DFT results

* PtTe4W in P2/m: rev-vdW-DF2 mean density of states in a window of roughly ±0.2 eV centred on E_F 0.620 states/eV per atom, polycrystalline shear modulus in the Voigt-Reuss-Hill approximation 21.31 GPa, Hill Young's modulus E_H 54.75 GPa
* HfN3Zr2 in P2_1/m: GGA-PBEsol mean density of states in a window of roughly ±0.4 eV centred on E_F 0.319 states/eV per atom
* In4Pt in Im-3m: GGA-PBEsol (remark: doubtful) mean density of states in a window of roughly ±0.2 eV centred on E_F 0.541 states/eV per atom
* Zn3Se2Te in P3m1: PET-MAD-S 1.6 (machine-learned potential) compression modulus 55 GPa
* InN4Sc2Y in P2/m, shear strain of +4.5% between the [100] and [010] directions: RPBE (remark: doubtful: it includes the strain energy of another functional's geometry) strain energy 10.74 meV per atom
* Cd2Mg2SeTe3 in Fmm2, +0.8% biaxial strain parallel to (001): GGA-PBEsol (remark: without LO-TO splitting) highest-frequency Γ mode without LO–TO splitting 268 cm-1
* MoSiC2 in P-4m2: SevenNet-0 (machine-learned potential) (remark: without LO-TO splitting) highest-frequency Γ mode without LO–TO splitting 685 cm-1
* Br6Cs2PbSn in Fm-3m, +1.6% strain along the [001] axis, no transverse cell relaxation: DFT-LDA calculated minimum vertical band gap 0.580 eV
* BiTe4V in Pmn2_1: PBE+D3(BJ) mean atomic volume 28.6 Å3/atom
* La2O2Te (lanthanum oxytelluride) in I4/mmm, +2% equibiaxial strain in (001), other strain components zero: GGA-PBE strain energy 9.433 meV per atom, ⟨σ_∥⟩ (tension positive) 3.345 GPa
* SrAl2TiO6 in P4/mmm: SevenNet-l3i5 (machine-learned potential) mean atomic volume 10.0 Å3/atom
* delafossite cuprous aluminate in R-3m, +0.8% biaxial strain parallel to (0001): r²SCAN mean atomic volume 10.0 Å3/atom [expt.: unstrained CuAlO2 (R-3m): volume 10.04 Å³/atom (diffraction)]